With r2SCAN+rVV10, we obtain for triclinic Mo3MgS4 (No. 2) a mean atomic volume of 18.2 Å^3/atom.
With DFT-r2SCAN, we obtain for Au4Ti10N7 (P-3m1) (no spin) a mean atomic volume of 12.1 Å^3/atom.
With r2SCAN+rVV10, we obtain for orthorhombic Ru2ThSi (No. 63) a mean atomic volume of 18.4 Å^3/atom.
With DFT-PBEsol, we obtain for cubic Ti3As3Te (No. 217) a mean atomic volume of 19.0 Å^3/atom.
Calculations on orthorhombic WCs2O4 (No. 62) with r2SCAN+rVV10 yield a mean atomic volume of 22.6 Å^3/atom.
With DFT-r2SCAN, we obtain for tetragonal SnRu2Sc3Cs (No. 139) a mean atomic volume of 25.1 Å^3/atom.
Calculations on monoclinic TiZr4N (No. 12) with DFT-r2SCAN yield a mean atomic volume of 19.1 Å^3/atom.
Calculations on Mg2Pt2W3MoS16 (Cmm2) with r2SCAN+rVV10 yield a mean atomic volume of 26.7 Å^3/atom.
With DFT-HSE06, we obtain for monoclinic Al2Cu2Te3Se (No. 5) a mean atomic volume of 26.1 Å^3/atom.
With DFT-r2SCAN, we obtain for tetragonal SnBe2GeP4 (No. 82) a mean atomic volume of 18.7 Å^3/atom.
With r2SCANh, we obtain for monoclinic In20Bi11AgO48 (No. 5) a mean atomic volume of 14.7 Å^3/atom.
With DFT-r2SCAN, we obtain for monoclinic HgCu2SiTe2S2 (No. 5) a mean atomic volume of 23.3 Å^3/atom.
Calculations on rhombohedral Ta14AuC7S14 (No. 148) with DFT-r2SCAN yield a mean atomic volume of 18.3 Å^3/atom.
Calculations on hexagonal Zr2KO2N (No. 194) with DFT-r2SCAN yield a mean atomic volume of 13.5 Å^3/atom.
Calculations on rhombohedral MgGeWN4 (No. 146) with DFT-r2SCAN yield a mean atomic volume of 14.1 Å^3/atom.
With r2SCAN+U, we obtain for Fe2Mo3O12 (Pbcn) a mean atomic volume of 16.6 Å^3/atom.
Calculations on orthorhombic PdNi4 (No. 71) with DFT-r2SCAN yield a mean atomic volume of 11.5 Å^3/atom.
Calculations on cubic VAsO4 (No. 198) with DFT-r2SCAN yield a mean atomic volume of 14.7 Å^3/atom.
With r2SCAN+rVV10, we obtain for monoclinic Sc9K2CsTe12 (No. 12) a mean atomic volume of 29.4 Å^3/atom.
Calculations on alpha-MnTe (No. 194) with DFT-r2SCAN yield a mean atomic volume of 24.5 Å^3/atom. When MnTe (P63/mmc) is measured, the volume is 25.25 Å³/atom (diffraction).
With DFT-r2SCAN, we obtain for Co3As (Cmcm) a mean atomic volume of 11.5 Å^3/atom.
With r2SCAN+rVV10, we obtain for cubic Ac2O3 (No. 206) a mean atomic volume of 20.4 Å^3/atom. Experiment gives Ac2O3 (P-3m1) a volume of 18.16 Å³/atom (diffraction).
With DFT-HSE06, we obtain for Cs3TlPb4O6 (P21/m) a mean atomic volume of 28.3 Å^3/atom.
With DFT-r2SCAN, we obtain for orthorhombic Be4SrO5 (No. 31) a mean atomic volume of 10.8 Å^3/atom.
With DFT-r2SCAN, we obtain for tetragonal GeS (No. 136) a mean atomic volume of 20.9 Å^3/atom. Experimentally, GeS (Pnma) has a volume of 20.48 Å³/atom (diffraction).
Calculations on CaMg3Te4 (R-3m) with r2SCAN+rVV10 yield a mean atomic volume of 27.4 Å^3/atom.
With DFT-r2SCAN, we obtain for monoclinic WTiO4 (No. 14) a mean atomic volume of 10.7 Å^3/atom.
With DFT-PBEsol, we obtain for tetragonal Al2Ru2La2B (No. 139) a mean atomic volume of 19.7 Å^3/atom.
Calculations on tetragonal RuBa4O6 (No. 139) with DFT-r2SCAN yield a mean atomic volume of 17.5 Å^3/atom.
With DFT-r2SCAN, we obtain for orthorhombic CdMgAgTlSe4 (No. 17) a mean atomic volume of 28.4 Å^3/atom.
Calculations on rhombohedral TaRbF6 (No. 148) with DFT-r2SCAN yield a mean atomic volume of 16.2 Å^3/atom.
Calculations on BiMg3Al5Te9 (P1) with r2SCAN+rVV10 yield a mean atomic volume of 32.3 Å^3/atom.